r²SCAN+rVV10 gives MnP-type PdGe a formation energy of -0.43 eV/atom. DFT-r2SCAN gives the Hf₂Se(10-10) surface (P6₃/mmc) a surface energy of 1.61 J/m2. VASP (PBEsol, Makov-Payne) gives ZrO₂ with an O3c vacancy next to two Si atoms (Δμ(O) = −3 eV) a relaxation energy of the first electron of 0.000 eV, an optical depth of the first electron of 0.000 eV, a correlation energy U of -1.24 eV and a binding energy of 1.69 eV. DFT-r2SCAN gives Ag₂CrO₂ (P-3m1) a volume of 13.0 Å³/atom. DFT-r2SCAN predicts that SrCuSF (P4/nmm) has a volume of 16.8 Å³/atom. In experiments on it, the volume is 16.94 Å³/atom (diffraction). HSE (33% exact exchange) defect energies in mass action gives GaSb incorporating 45% GaAs and 10^20 zinc atoms per cm³, grown at 700 °C with anion share 0.5 under a hydrogen pressure of 10^−1 bar and subsequently heat-treated at 450 °C a log10 of the holes per cm³ of 20.00, a log10 of the compensating charge per cm³ of 15.79 and a supersaturation of -0.135 eV. r²SCAN+rVV10 predicts that Ba₃Ga₃SiH (Imm2) has a largest atomic moment of 0.05 μB, a magnetisation of 0.01 T and a size of the spin polarisation at Fermi level of 8 %. DFT-r2SCAN predicts that the Rh₂PbGe(001) surface (Pmmn) has an adsorption energy of H by r2SCAN of -0.21 eV, an adsorption energy of CH3 by r2SCAN of 1.08 eV and an adsorption energy of H less that of CH3 by r2SCAN of -1.30 eV. r²SCAN+rVV10 gives YH₃ (P6₃/mmc) a density of 4.00 g/cm³, an energy above competing phases of 9 meV/atom, a cohesive energy of 3.57 eV/atom and a states at Fermi level of 0.02 per eV per atom. Experiment gives YH3 (hexagonal close-packed) a density of 3.946 g/cm³ (X-ray density). DFT-r2SCAN gives BaB4O7 (P21212) a net magnetic moment of 0.00 μB/atom. Our DFT code (PBEsol) gives HfO2: polar orthorhombic HfO2 with 2 La and 2 H added, and 2 Hf and 1 O removed, in charge state −2, structure 48ec33 an energy from the start of -0.24 eV. r²SCAN+rVV10 predicts that HgSb₂S₄ (C2/m) has an exfoliation energy of 20.1 meV/Å² and an exfoliation energy without the dispersion term of 8.2 meV/Å². r²SCAN+rVV10 predicts that RbRaBaPt (P3m1) has a net magnetic moment of 0.00 μB/atom. r²SCAN+rVV10 predicts that BaSi₂ (P6/mmm) has a net magnetic moment of 0.00 μB/atom. r²SCAN+rVV10 gives MgI (P-3m1) a computed least direct gap of 1.73 eV. DFT-r2SCAN predicts that Li₄OI₂ (I4/mmm) has a volume of 19.0 Å³/atom. DFT-r2SCAN gives RbKI2 (Fm-3m) a density of 3.77 g/cm³, an energy above competing phases of 47 meV/atom and a cohesive energy of 2.70 eV/atom. r²SCAN+rVV10 predicts that Y₂H₃S (P4/nmm) has a volume of 13.4 Å³/atom. DFT-r2SCAN gives the (001) surface of Ti16N15 (P4/mmm) (remark: on the first side of (001), nearest to N and Ti) a barrier to splitting gaseous H2 in r2SCAN of 0.74 eV, a barrier to splitting adsorbed H2 in r2SCAN of 0.89 eV, a transition-state energy for splitting H2 in r2SCAN of 0.74 eV and an energy of H2's fragments side by side in r2SCAN of 0.67 eV. r²SCAN+rVV10 gives RbK3Se4 (C2) a net magnetic moment of 0.00 μB/atom. Our DFT code (PBE) predicts that the TiN–HfO₂–SiO₂ heterostructure with 2.4 nm of HfO₂, 0.7 nm of SiO₂ and an oxygen plane hosting 3 N has a threshold voltage of -0.0209 V, a log10 of the gate leakage of -5.04 A/cm², an effective work function of 4.19 eV and a work of separation of 6.93 J/m². DFT-r2SCAN gives Li₂BaCaH₆ (P4/mmm) an energy above competing phases of 34 meV/atom. r²SCAN+U, at the ground state's structure predicts that K4NaAlS4 (I222) has an estimated depth of Eu²⁺'s 5d level below the conduction band of 0.84 eV. r²SCAN+rVV10 gives YPdTe (F-43m) a net magnetic moment of 0.00 μB/atom.